DFT results

mBEEF run on Ba4 Mg1 Te5 (space group R-3m) finished: volume = 40 Å³ per atom
SevenNet-0 (machine-learned potential) run on Al1 Ba2 Rh2 (space group R-3m) finished: volume = 35 Å³ per atom
DFT-PBEsol run on Mg3ScGaO6 (space group R3m) finished: volume = 11 Å³ per atom
PET-OMAD-S (machine-learned potential) run on Nb6RuIr (space group Pm-3) finished: volume = 17 Å³ per atom
optB86b-vdW run on B4 Nb3 Ti1 (space group Pmm2) finished: volume = 11 Å³ per atom
DFT-r2SCAN run on Mg1 Pd2 Zr1 (space group Fm-3m) finished: volume = 17 Å³ per atom
DFT-PBEsol run on CsAuF6 (space group R-3) finished: volume = 18 Å³ per atom
DFT-PBEsol run on Cd2 La1 Y1 (space group Fm-3m) finished: volume = 27 Å³ per atom
DFT-PBEsol run on As4 Cd1 W1 Zn2 (space group I-42m) finished: volume = 24 Å³ per atom
DFT-r2SCAN run on lutetium dititanate (space group C2/m), ε_[001] = +3%, uniaxial finished: volume = 14 Å³ per atom
DFT (LDA) run on MgBeSi2As4 (space group I-4) finished: volume = 21 Å³ per atom
OFR2 run on Au1 Ca2 Sn1 (space group P4/mmm) finished: volume = 25 Å³ per atom
SOGGA run on As3 Ga4 P1 (space group P-43m) finished: volume = 22 Å³ per atom
r2SCAN+D3(BJ)-ATM run on Al1 C2 In1 V4 (space group P-6m2) finished: volume = 12 Å³ per atom
DFT-HSE06 run on SnGe (space group Imm2) finished: volume = 29 Å³ per atom
mBEEF run on Au1 Zr7 (space group P4/mmm) finished: volume = 21 Å³ per atom
PET-MAD-S 1.6 (machine-learned potential) run on Ga1 Rh7 (space group Fm-3m), ε_[001] = +0.8%, uniaxial finished: volume = 14 Å³ per atom
DFT (LDA) run on Au3 Pt1 (space group C2/m) finished: volume = 16 Å³ per atom
DFT-PBEsol run on Rh1 Ta1 Ti1 V1 (space group F-43m) finished: volume = 15 Å³ per atom
DFT-r2SCAN run on MgCdHg2Se4 (space group I-42m), -1.6% uniaxial strain along [100] finished: volume = 28 Å³ per atom
GFN1-xTB (tight binding) run on In3Ga4SbAs6 (space group Cm) finished: volume = 25 Å³ per atom
DFT-PBEsol run on Cd1 Sb2 Sn1 (space group I-42d) finished: volume = 34 Å³ per atom
DFT-HSE06 run on Cl6 Cu2 In1 Tl1 (space group R-3), at 4 gigapascals finished: volume = 24 Å³ per atom
rev-vdW-DF2 run on Nb1 Pd3 (space group Fmmm) finished: volume = 15 Å³ per atom [experiment: Nb1 Pd3 (I4/mmm): volume 15.01 Å³/atom (diffraction)]
r2SCAN+rVV10 run on V2S3Te (space group P3m1) finished: volume = 20 Å³ per atom
r2SCAN+rVV10 run on Ca1 Cu2 Se2 (space group C2/m) finished: volume = 19 Å³ per atom
SCAN+rVV10 run on Nb1 Pd1 S4 Se2 Ta1 (space group Cm) finished: volume = 20 Å³ per atom
DFT-PBEsol run on Pd1 Pt1 Si2 Ti2 (space group Pmn2_1) finished: volume = 14 Å³ per atom
MS0 run on Ga3 Ir2 Pd1 (space group P4/mmm) finished: volume = 14 Å³ per atom
DFT-HSE06 run on Pd7 Y1 (space group Fm-3m) finished: volume = 16 Å³ per atom
DFT-PBEsol run on Ga1 Si2 Y2 (space group C2/m) finished: volume = 20 Å³ per atom
MS-B86bl run on C3 Hf1 Nb1 Ta1 (space group P-3m1) finished: volume = 12 Å³ per atom